First-principles data

monoclinic BaLaScZrO6 (P21, no. 4) / r2SCAN / cell volume per atom: 14.1 Å³ per atom
CaNiCo2O6 (R-3) / r2SCAN+rVV10 / cell volume per atom: 11.0 Å³ per atom
Os5Al3 (P4/mmm) / r2SCAN / cell volume per atom: 13.6 Å³ per atom
orthorhombic Sr2AgSc2Ge2VO12 (Ibca, no. 73) / r2SCAN / cell volume per atom: 13.1 Å³ per atom
Ru3Os6Ga3Al3GeSi8 (P-1) / r2SCAN / cell volume per atom: 14.3 Å³ per atom
orthorhombic K2ZrO3 (Pnma, no. 62) / HSE06+D3 / cell volume per atom: 17.1 Å³ per atom [experimental value: volume = 18.20 Å³/atom (diffraction)]
rock-salt VC (Fm-3m) / r2SCAN / cell volume per atom: 8.9 Å³ per atom [experimental value: volume = 9.14 Å³/atom (diffraction)]
tetragonal AgCuTh2N2S2 (P-4m2, no. 115) / HSE06 / cell volume per atom: 17.9 Å³ per atom